DFT results

Ba3Sr3Pb2SbGe3 (C2) (-1% biaxial strain in the (010) plane) was studied in SevenNet-l3i5 (machine-learned potential), where its volume per atom equals 36 A^3/atom. Mg2Sr3As4 (C2/m, #12) was studied in MACE-MPA-0 (machine-learned potential), where its volume per atom equals 27 A^3/atom. Ga2CoHf6 (P-62m, #189) (at a pressure of 16 GPa) was studied in r2SCAN, where its volume per atom equals 17 A^3/atom. pyrite PtN2 (biaxially strained by -1% in the (111) plane) was studied in r²SCAN+rVV10, where its volume per atom equals 9 A^3/atom. Within CHGNet 0.3.0+D3(BJ) (machine-learned potential), β-acetonitrile (C2H3N) is found to have a volume per atom of 10 A^3/atom. As measured, C2H3N (Cmc21) has a volume of 10.74 Å³/atom (206 K, diffraction). Within r2SCAN, D022 InPd3 (+1.5% strain applied along the [100] axis) is found to have a volume per atom of 16 A^3/atom. Within HSE06, InGaFe6 (P4/mmm, #123) (remark: doubtful: it relaxed to a cell whose proportions differ from the given one's by over 8%) is found to have a volume per atom of 14 A^3/atom. MoNb2Al (Immm, #71) was studied in LDA, where its volume per atom equals 16 A^3/atom. ScYO3 (R-3) was studied in PBEsol, where its volume per atom equals 14 A^3/atom. Within PBEsol, VKCs2Br6 (Fm-3m, #225) (ferromagnetic (001) planes stacked antiferromagnetically) is found to have a volume per atom of 35 A^3/atom. Rh8V (I4/mmm, #139) (at a pressure of 3 GPa) was studied in r2SCAN, where its volume per atom equals 13 A^3/atom. LiCu2Au (I-4m2, #119) (biaxially strained by +0.8% in the (110) plane) was studied in PBEsol, where its volume per atom equals 13 A^3/atom. Within MACE-MPA-0 (machine-learned potential), full-Heusler Pd2YSb is found to have a volume per atom of 20 A^3/atom. Within PET-MAD-S 1.6 (machine-learned potential), Al3GaSc3N7 (R3m, #160) (+2% strain applied along the [1-100] axis) is found to have a volume per atom of 10 A^3/atom. Within CHGNet 0.3.0 (machine-learned potential), Pt3Si (C2/m) (+1.5% biaxial strain in the (001) plane) is found to have a volume per atom of 15 A^3/atom. P2-CoNaO2 (P63/mmc, #194) was studied in LDA+U, where its volume per atom equals 9 A^3/atom. Within SOGGA, SnHgCu2Te4 (I-42m, #121) (+1.2% strain applied along the [001] axis) is found to have a volume per atom of 29 A^3/atom. PbCu2Se2Te (Imm2, #44) was studied in PET-MAD-S 1.6 (machine-learned potential), where its volume per atom equals 26 A^3/atom. La2Sc4As2S (Cm) (-0.8% biaxial strain in the (001) plane) was studied in PBEsol, where its volume per atom equals 23 A^3/atom. Within HSE06, Pb4GeS2Se3 (R-3m, #166) (biaxially strained by -1% in the (11-20) plane) is found to have a volume per atom of 26 A^3/atom. Within MACE-MPA-0 (machine-learned potential), MnFe2PtNi4 (P4/mmm) is found to have a volume per atom of 12 A^3/atom. Within rVV10, C12H12Br4CuN2 (P-1, #2) is found to have a volume per atom of 12 A^3/atom. Measurements on C12H12Br4CuN2 (P-1) find a volume of 12.62 Å³/atom (120 K, diffraction). Ga2GeS5 (Cmcm, #63) was studied in PBEsol, where its volume per atom equals 24 A^3/atom. AlGa4P5 (R3m, #160) (biaxially strained by +1.6% in the (0001) plane) was studied in GFN1-xTB (tight binding), where its volume per atom equals 23 A^3/atom. Ge7S2Se2Te3 (R-3m, #166) was studied in PBEsol, where its volume per atom equals 23 A^3/atom. Th2NAsO (P3m1) was studied in MACE-MPA-0+D3(BJ) (machine-learned potential), where its volume per atom equals 20 A^3/atom. tetragonal BaTiO3 (P4mm) was studied in rigid-ion Morse (force field) (remark: doubtful), where its volume per atom equals 13 A^3/atom. Experiment gives BaTiO3 (P4mm) a volume of 12.81 Å³/atom (298 K, diffraction). Within PBEsol+D3, Sn3As4 (P-43m, #215) is found to have a volume per atom of 26 A^3/atom. Sc3C (R-3c) was studied in PBEsol, where its volume per atom equals 19 A^3/atom. Within PBEsol, Ga2Zn2Sr (P4/nmm, #129) is found to have a volume per atom of 20 A^3/atom. Within r2SCAN, ilmenite NiTiO3 (R-3) (at 8 GPa) is found to have a volume per atom of 10 A^3/atom. Measurements on NiTiO3 (R-3) at ambient pressure find a volume of 10.11 Å³/atom (diffraction). Within r2SCAN, Au3Li3Mn2 (Pmmm, #47) (remark: not the ground state) is found to have a volume per atom of 16 A^3/atom.